Cs3Cu5O4 (P21/c): theory against experiment

Volume. Calculations give 23.03 Å³/atom with r2SCAN and 22.91 Å³/atom with r²SCAN+U. Experiment gives 23.04 Å³/atom (diffraction).